Computed values

formula; space group; method; result; measured
F4 In1 Li1; R-3m; PET-MAD-S 1.6+D3(BJ) (machine-learned potential); "C44 42.55 GPa; isotropic Poisson ratio (VRH) 0.348; speed of sound (longitudinal, polycrystalline) 4.710 km s⁻¹; isotropic aggregate VS 2.273 km s⁻¹; Debye temperature from elastic wave velocities 337.8 K"; -
B2 N1 P1; P3m1; PET-OMAD-S (machine-learned potential); C44 157.3 GPa; -
CoRuTa4; P4/mmm; SevenNet-0 (machine-learned potential); C44 7.26 GPa; -
CdHgTe2; R3m; DFT-PBE; "C44 11.28 GPa; isotropic Poisson ratio (VRH) 0.333; speed of sound (longitudinal, polycrystalline) 2.841 km s⁻¹; isotropic aggregate VS 1.421 km s⁻¹; Debye temperature from elastic wave velocities 142.9 K"; -
In3 P2 Sb1; P3m1; PET-OMAD-S+D3(BJ) (machine-learned potential); "C44 23.22 GPa; isotropic Poisson ratio (VRH) 0.317; empirical-model Hv 3.748 GPa; speed of sound (longitudinal, polycrystalline) 4.161 km s⁻¹; isotropic aggregate VS 2.154 km s⁻¹; Debye temperature from elastic wave velocities 238.3 K"; -
Ta2MoCo9; R3m; MACE-MPA-0 (machine-learned potential); C44 94.06 GPa; -
TaNbS8; P422; PET-OMat-S (machine-learned potential); C44 41.70 GPa; -
theophrastite (H2NiO2); -; r2SCAN+rVV10; "C44 39.40 GPa; largest on-site spin moment 1.677 μ_B; isotropic Poisson ratio (VRH) 0.244"; ordered moment = 2 μB (beta, brucite type, powder, for Ni, neutron diffraction)